Calculated properties

compound	space group	case	experiment	functional	remark	result
tetragonal Al₃Sb₂Bi	I4̄m2	-	-	optB88-vdW	-	bulk modulus 46 GPa
tetragonal BaCaTa₂O₆	P4/mmm	P = 3 GPa	-	PBE	-	volume 13.3 Å³/atom
ReSSe	-	freestanding sheet	-	r2SCAN	-	density of states within about 0.2 eV of the Fermi level 0.440 states/eV per atom
magnetite (Fe3O4)	Fd-3m	-	formation enthalpy = -1118.4 kJ/mol (magnetite, 298.15 K)	PBE	not the ground state	formation energy -1.10 eV/atom
hexagonal La₂O₃	-	-	highest zone-centre phonon = 408 cm⁻¹ (single crystal, Raman spectroscopy)	MACE-MPA-0+D3(BJ) (machine-learned potential)	without LO-TO splitting	highest zone-center phonon frequency 419 cm-1
trigonal MgCd₂Zn₃O₆	P3m1	ε_biax = -1% in the (0001) plane	-	PBE+D3(BJ)	doubtful: the gap is so narrow that the bands may be inverted	mean electron effective mass 0.12 m_e
thortveitite-type Sc₂Si₂O₇	-	ε_biax = -1% in the (001) plane	-	PBEsol	-	calculated smallest direct gap 4.574 eV
monoclinic ordered Sn₀.₅Ge₀.₅O₂	P2/c	ε_biax = -3.6% in the (100) plane	-	LDA	-	calculated band gap 1.98 eV
AlB2-type HfB₂	P6/mmm	ε_biax = +1.6% in the (0001) plane	unstrained HfB2 (P6/mmm): volume = 9.90 Å³/atom (diffraction)	PW91	-	volume 10.2 Å³/atom
tetragonal NbAs	I4₁md	-	-	PBEsol	-	Young's modulus (Hill average) 234.8 GPa; elastic constant C11 289.7 GPa; elastic constant C12 155.7 GPa; elastic constant C13 124.2 GPa; elastic constant C33 231.3 GPa
monoclinic ordered Ga₀.₅Al₀.₅Sb	Cm	-	-	r2SCAN	-	density of states within about 0.2 eV of the Fermi level 0.370 states/eV per atom
hexagonal NaMgP	P6₃mc	-	-	PBEsol	without LO-TO splitting	highest zone-center phonon frequency 364 cm-1
tetragonal Sr₂PbSn₃O₉	P4/mmm	P = 4 GPa	-	PBE	-	hole mass (harmonic mean over directions) 1.288 m_e
HfZrSnTe6	P3m1	-	-	LAK	-	calculated band gap 0.00 eV
hexagonal ordered W₀.₅Mo₀.₅Co₃	P6̄m2	under uniaxial strain of +2% in the [112̄0] direction	-	PBE	-	mean transverse strain -0.525 %
trigonal ZrMoN₂	P3̄m1	-	-	PBE	doubtful	density of states within about 0.2 eV of the Fermi level 0.337 states/eV per atom